First-principles data

Task: estimate the B1WC result for MgCdZn2S4 (R3m) (-3.6% uniaxial strain along [11-20]).
Answer: theoretical smallest direct gap 2.534 eV

Q: What does DFT (r2SCAN) give for RhW<sub>4</sub> (R-3m, rhombohedral)?
A: The resistivity times mean free path, ρλ (along c) is 6.971 10⁻¹⁶ Ω m².

Task: estimate the HSE12 result for Sc3AlN (P63/mmc).
Answer: volume 18 Å³ per atom

Task: estimate the MACE-MPA-0 (machine-learned potential) result for AuCuO<sub>6</sub>V<sub>2</sub> (R3, rhombohedral).
Answer: highest zone-centre vibration of the computed cell 675.8 cm⁻¹

Q: What does DFT (PBEsol) give for AuGe<sub>2</sub>LaPd (I-4m2, tetragonal)?
A: The volume is 20 Å³ per atom.

Q: What does PET-OMAD-S (machine-learned potential) give for CaAg2Ga (R-3m)?
A: The elastic constant C44 is 19.55 GPa, the Poisson's ratio (Hill average) is 0.289, the longitudinal speed of sound in a polycrystal is 3.429 km/s, the transverse speed of sound in a polycrystal is 1.869 km/s and the elastic Debye temperature is 226.1 K.

Q: What does DFT (PBEsol) give for AuCuRb<sub>2</sub>Se<sub>2</sub> (C2/m, monoclinic) (-1% uniaxial strain along [100]) (remark: without LO-TO splitting)?
A: The highest zone-center phonon frequency is 317 cm⁻¹.

Task: estimate the DFT (r2SCAN) result for beta-BeO (+3% uniaxial strain along [100]).
Answer: theoretical band gap 8.0 eV
Measurements on unstrained BeO (wurtzite, P63mc) find a band gap of 10.6 eV.

Q: What does PET-MAD-S 1.6 (machine-learned potential) give for GaHf<sub>2</sub>Li (Fm-3m, cubic)?
A: The lowest optical phonon at the zone centre (negative if imaginary) is 129.7 cm⁻¹.

Q: What does DFT (PBEsol) give for C<sub>3</sub>TiVW (P-6, hexagonal)?
A: The formation energy is -0.1 eV per atom.

Task: estimate the B1WC result for ordered CaSe<sub>0.5</sub>Te<sub>0.5</sub> (R-3m, rhombohedral).
Answer: theoretical smallest direct gap 3.380 eV

Task: estimate the r2SCAN+D3(BJ) result for bismuthinite (Bi<sub>2</sub>S<sub>3</sub>) (-2.4% uniaxial strain along [001]).
Answer: energy relative to the unstrained cell 2.652 meV/atom and uniaxial stress, positive in tension -1.433 GPa

Task: estimate the DFT (r2SCAN) result for Ge<sub>2</sub>Mo<sub>3</sub>SiTi<sub>3</sub> (P-62m, hexagonal).
Answer: lowest optical phonon at the zone centre (negative if imaginary) 126.9 cm⁻¹

Q: What does DFT (LDA) give for PbGeSi4 (Imm2)?
A: The volume is 23 Å³ per atom.

Q: What does DFT (r2SCAN) give for MoPd<sub>4</sub> (I4/m, tetragonal) (+3% biaxial strain in the (001) plane) (remark: without LO-TO splitting)?
A: The highest zone-center phonon frequency is 205 cm⁻¹.

Q: What does DFT (PBEsol) give for AuNi<sub>2</sub>Sn (I4/mmm, tetragonal)?
A: The bulk modulus is 172 GPa.